We ran PBEsol on the lead zirconium tin oxide Pb2ZrSnO6 (Pmm2, no. 25) (+2% (001) biaxial strain) and found that its volume is 14.4 Å³/atom.

We ran r2SCAN on the lead mercury telluride Pb3HgTe4 (P4/mmm, no. 123) (at 4 GPa) and found that its volume is 30.8 Å³/atom.

We ran MACE-MPA-0 (machine-learned potential) on the Au-Sn-Bi compound AuSnBi (P-43m, no. 215) and found that its volume is 27.9 Å³/atom.

We ran PBEsol on Hf3TiAu6 (Amm2) and found that its volume is 17.9 Å³/atom.

When C6H6N4O2 (P-1) is measured, the volume is 9.31 Å³/atom (153 K, diffraction). When C6H6N4O2 (P-1, no. 2) is calculated with rVV10, the volume is 9.1 Å³/atom.

We ran PET-OMat-S (machine-learned potential) on CoCu6Al (P4/mmm) and found that its volume is 11.9 Å³/atom.

When Na2Hg2CaBi2 (R-3m) is calculated with PBEsol, the volume is 29.3 Å³/atom.

We ran r2SCAN on the scandium rhodium ruthenium germanide Sc3RhRu2Ge3 (Amm2, no. 38) and found that its volume is 16.3 Å³/atom.

When the copper cadmium oxide Cu2CdO4 (I4_1/a, no. 88) (+1.5% (001) biaxial strain) is calculated with PBEsol, the volume is 10.8 Å³/atom.

When Sc2In2SeS5 (Cm) is calculated with HSE06+D3, the volume is 24.1 Å³/atom.

In the lab, unstrained Ti4AlN3 (P63/mmc) shows a volume of 11.33 Å³/atom (diffraction). When the titanium aluminum nitride Ti4AlN3 (P6_3/mmc, no. 194) (+1% (10-10) biaxial strain) is calculated with LDA+U, the volume is 11.2 Å³/atom.

We ran r2SCAN on the cobalt gallium boride Co21Ga2B6 (Fm-3m, no. 225) (at 8 GPa) and found that its volume is 9.4 Å³/atom.

When LiIn3As2S2 (P-4m2, no. 115) is calculated with PET-MAD-S 1.6 (machine-learned potential), the volume is 25.5 Å³/atom.

When the Co-Ni-Cu compound Co2NiCu (P2_1/m, no. 11) is calculated with r2SCAN, the volume is 10.9 Å³/atom.

We ran r2SCAN on the rubidium palladium platinum oxide Rb2PdPtO4 (C2, no. 5) (Amm2 atomic arrangement) and found that its volume is 21.5 Å³/atom.

We ran vdW-DF on ScInSe3 (R3m) and found that its volume is 29.2 Å³/atom.

When LuSb2O4Cl (P4/mmm, no. 123) is calculated with BLYP+U, the volume is 16.8 Å³/atom.

We ran SevenNet-0 (machine-learned potential) on Ca4Ni4Si3Ge (R3, no. 146) (+3% (0001) biaxial strain) and found that its volume is 20.1 Å³/atom.

We ran HSE06 on IrBiS (P213) (-2.4% uniaxial strain along [001]) and found that its volume is 19.1 Å³/atom.

When the Mn-Ir compound MnIr3 (Pm-3m, no. 221) is calculated with PBEsol, the volume is 13.5 Å³/atom.

When Rb2MgPo2 (Ibam) is calculated with r2SCAN, the volume is 44.0 Å³/atom.

When the Ni-Au-Zn compound Ni3Au2Zn3 (P-4m2, no. 115) (uniaxially strained by -1.5% along [001]) is calculated with PBEsol, the volume is 13.0 Å³/atom.

We ran PET-MAD-S 1.6 (machine-learned potential) on SnGeSb (P-3m1, no. 164) and found that its volume is 34.7 Å³/atom.

We ran PBEsol on the magnesium zinc mercury telluride MgZnHg2Te4 (I-42m, no. 121) (+1% (001) biaxial strain) and found that its volume is 32.7 Å³/atom.